First-principles data

Calculations on tetragonal W-Ru-Ir compound WRuIr2 (P4/mmm) with PET-OMat-S (machine-learned potential) yield a V/N of 14.6 A^3/atom. Calculations on rhombohedral Sr-Zn-Ga compound SrZn2Ga (R-3m) with PBEsol yield a V/N of 22.1 A^3/atom. With r²SCAN+D3(BJ), we obtain for trigonal La-In-Ga compound La3In2Ga (P-3m1) (uniaxial [11-20] strain of -1.5%) a V/N of 28.9 A^3/atom. Calculations on tetragonal zirconium titanium germanide (ZrTiGe) (I4/mmm) with vdW-DF2 yield a V/N of 19.2 A^3/atom. Calculations on tetragonal Ti2FeIr2PdAl2 (P-4m2) with r2SCAN yield a V/N of 14.0 A^3/atom. With r2SCAN, we obtain for trigonal manganese nitride (Mn6N) (P-31m) (-1.6% (0001) biaxial strain) a V/N of 9.6 A^3/atom. Calculations on hexagonal ordered NbAs0.4P0.6 (P-6m2) with r2SCAN yield a V/N of 16.6 A^3/atom. With PBEsol, we obtain for YbNi4Cd (F-43m) a V/N of 13.6 A^3/atom. Calculations on monoclinic vanadium phosphide (VP2) (C2/m) (uniaxial [001] strain of +0.8%) with r²SCAN+D3(BJ) yield a V/N of 13.4 A^3/atom. With HSE06, we obtain for orthorhombic zirconium tantalum silicide (ZrTaSi2) (Pmc2_1) a V/N of 16.2 A^3/atom. With rVV10, we obtain for monoclinic ordered SbSe1.5S0.5 (Cm) a V/N of 28.5 A^3/atom. Calculations on cubic Mn-In compound MnIn (Pm-3m) with HSE06 (remark: not the ground state) yield a V/N of 20.6 A^3/atom. With r2SCAN, we obtain for hexagonal magnesium lutetium nitride (MgLu2N) (P6_3/mmc) a V/N of 20.1 A^3/atom. With LDA, we obtain for hexagonal La-Zr-Ni-Ga compound LaZrNi4Ga2 (P-6m2) a V/N of 15.3 A^3/atom. With PBEsol, we obtain for orthorhombic Pd-Pt-Ag compound Pd3Pt5Ag (Imm2) a V/N of 15.0 A^3/atom. In experiments on unstrained GaN (P63mc), the volume is 11.52 Å³/atom (diffraction). With GFN1-xTB (tight binding), we obtain for rhombohedral gallium nitride (GaN) (R3m) (+0.8% (0001) biaxial strain) a V/N of 13.1 A^3/atom. With r²SCAN+rVV10, we obtain for rhombohedral Pb2TeI2 (R-3m) a V/N of 39.1 A^3/atom. With N12, we obtain for MgAlGaSnAs4 (I-4) (at 3 GPa) a V/N of 23.6 A^3/atom. Calculations on tetragonal Sr5CaGe2O2 (I4/mmm) with r²SCANh yield a V/N of 24.8 A^3/atom. With PBEsol, we obtain for Zr3In2Ga (P4/mmm) a V/N of 20.2 A^3/atom. Calculations on tetragonal Zr-Mo compound ZrMo (P4/nmm) with r²SCAN+D3(BJ)-ATM yield a V/N of 18.8 A^3/atom. Calculations on Ni3Pb (Pm-3m) with PBEsol yield a V/N of 13.2 A^3/atom. Calculations on tetragonal Al4PBiSb2 (P-4m2) with LDA yield a V/N of 26.9 A^3/atom. With r2SCAN, we obtain for Ti2InC (P63/mmc) (-1.5% uniaxial strain along [0001]) a V/N of 14.9 A^3/atom.